Sc₄O₃ in No. 139 by MACE-MPA-0 (machine-learned potential) -> energy of formation -2.63 eV per atom
Sn₃Se₂Te in No. 164, started as P3m1 by PET-OMAD-S (machine-learned potential) (remark: doubtful: it includes the strain energy of another functional's geometry) -> energy of formation -0.39 eV per atom
Fe₇GaAl₄ in No. 164 by HSE06 -> energy of formation -0.15 eV per atom
HfRhAgSn in F-43m by MS1 -> energy of formation -0.47 eV per atom
Na2AlScTe4 in P2/m by r²SCAN -> energy of formation -1.07 eV per atom
MgSn₂Se₃ in No. 12, C2/m order by HSE06 -> energy of formation -0.69 eV per atom
Y₅Sn₃ in No. 193 by PBEsol -> energy of formation -0.84 eV per atom [measured: formation enthalpy = -582.4 kJ/mol (calorimetry)]
Hf₂Co₃NiSi₄ in No. 115 by vdW-DF-cx (remark: doubtful: it includes the strain energy of another functional's geometry) -> energy of formation -0.77 eV per atom
Sc₄SSeTe₄ in No. 8 by HSE06+D3(BJ) (remark: doubtful: it includes the strain energy of another functional's geometry) -> energy of formation -1.61 eV per atom
CsGeBiI6 in P-31m by HSE06 -> energy of formation -0.75 eV per atom
Mg2ScNbO6 in Fm-3m by r²SCAN -> energy of formation -2.64 eV per atom
WPbO₄ in No. 198 by r2SCAN+rVV10 (remark: doubtful: it includes the strain energy of another functional's geometry) -> energy of formation -2.07 eV per atom [measured: WPbO4 (I41/a): formation enthalpy = -1121 kJ/mol, or -1.9369 eV/atom (298 K)]
BaPtGe2 in R-3m by PBEsol -> energy of formation -0.73 eV per atom
HfTi2VO8 in C222 by SCAN (remark: doubtful: it includes the strain energy of another functional's geometry) -> energy of formation -3.30 eV per atom
K₂PdF₆ in No. 225 by PET-MAD-S 1.6 (machine-learned potential) -> energy of formation -2.35 eV per atom [measured: K2PdF6 (phase not stated): formation enthalpy = -2040 kJ/mol (298 K)]
Pb3CdSe4 in I4/mmm by HSE06 -> energy of formation -0.59 eV per atom